DFT results

PbZnSnTe₃ in Imm2 by r2SCAN meta-GGA => mean atomic volume 30.4 Å³/atom
TaCoAl₅ in P4/mmm by optB88-vdW => mean atomic volume 15.7 Å³/atom
YScAg₄ in C2/m, (010) in-plane biaxial strain of +1.5% by OFR2 => mean atomic volume 19.6 Å³/atom
CsNa4CuO2Se in P4/mmm by r2SCAN meta-GGA => mean atomic volume 23.5 Å³/atom
Ba2BiSbO6 in R-3, +2% biaxial strain in the (0001) plane by r2SCAN meta-GGA => mean atomic volume 16.1 Å³/atom; vs experimental value: unstrained Ba2BiSbO6 (R-3): volume = 15.66 Å³/atom (diffraction)
ordered CsK₀.₅Rb₀.₅Te in P4̄m2 by HSE03+SOC => mean atomic volume 55.0 Å³/atom
KNaLiVTe₄ in I4̄ by WC => mean atomic volume 33.2 Å³/atom
LiCuGa₂O₄ in P6̄m2 by PBEsol+U => mean atomic volume 10.9 Å³/atom
CsCl-type ScPt by DFT (PBEsol) => mean atomic volume 17.3 Å³/atom; vs experimental value: volume = 17.48 Å³/atom (diffraction)
K₂PtS₂ in Immm, (010) in-plane biaxial strain of +3% by r2SCAN meta-GGA => mean atomic volume 25.1 Å³/atom; vs experimental value: unstrained K2PtS2 (Immm): volume = 23.82 Å³/atom (diffraction)
Sn₂Si₂CGe₃ in Pmm2 by DFT (PBEsol) => mean atomic volume 21.2 Å³/atom
CsRbK2OI2 in I4mm by HSE06 hybrid DFT => mean atomic volume 39.6 Å³/atom